TiMo<sub>2</sub>Ni<sub>9</sub> [R3m] (-1% uniaxial strain along [0001]) was studied in LDA, where its density of electronic states g(E) within roughly 0.4 eV on either side of the Fermi level equals 0.908 states/eV per atom.

In<sub>2</sub>AlSb<sub>3</sub> [C222<sub>1</sub>] was studied in HSE06@PBE, where its computed bandgap equals 0.78 eV.

Within PBEsol, a sheet of In<sub>2</sub>GaSe<sub>3</sub> (+1% uniaxial strain along a shortest lattice vector, other dimensions held) is found to have a CBM depth below vacuum of 4.30 eV.

ordered BeSn<sub>0.5</sub>Si<sub>0.5</sub>N<sub>2</sub> [I-42m] was studied in HSE06@PBE, where its computed bandgap equals 4.20 eV.

Within Tersoff (force field), germanium [I4/mmm] is found to have an average volume per atom of 24.2 Å^3/atom. Experimentally, Ge (Fd-3m) has a volume of 22.64 Å³/atom (298 K, diffraction).

L10 PtPd was studied in rVV10, where its density of electronic states g(E) within roughly 0.2 eV on either side of the Fermi level equals 1.981 states/eV per atom.

Within MACE-MPA-0 (machine-learned potential), Si3GeSn2 [Imm2] is found to have a ΔE<sub>f</sub> of 0.11 eV atom⁻¹.

ordered Ba<sub>0.5</sub>Sr<sub>0.5</sub>HfO<sub>3</sub> [P4/mmm] (-2.4% uniaxial strain along [001]) was studied in PBEsol, where its lattice constant a equals 4.144 angstrom, its c equals 8.051 angstrom, its density ρ equals 8.143 g/cm3, its mean nearest-neighbour (NN) spacing equals 2.207 angstrom, its shortest center-to-vertex distance in the Hf coordination polyhedron equals 1.990 angstrom and its distance from hafnium to the furthest atom in its first coordination sphere equals 2.072 angstrom.

Na<sub>3</sub>SI [Pm-3m] (started as Pm-3m) was studied in HSE06, where its computed direct band gap equals 3.475 eV.

Ge2C3 [R3m] (-2% biaxial strain in the (0001) plane) was studied in rVV10, where its average volume per atom equals 11.3 Å^3/atom.

Within PBE, ordered PbZr<sub>0.5</sub>Hf<sub>0.5</sub>O<sub>3</sub> [R3m] is found to have an electron band mass of 0.36 m_0.

Within PBE+D3(BJ), BiSbTe<sub>3</sub> [R3m] (+4.5% shear strain between [11-20] and [1-100]) is found to have a mean nearest-neighbour (NN) spacing of 3.041 angstrom, a shortest center-to-vertex distance in the Sb coordination polyhedron of 2.985 angstrom and a distance from antimony to the furthest atom in its first coordination sphere of 3.179 angstrom.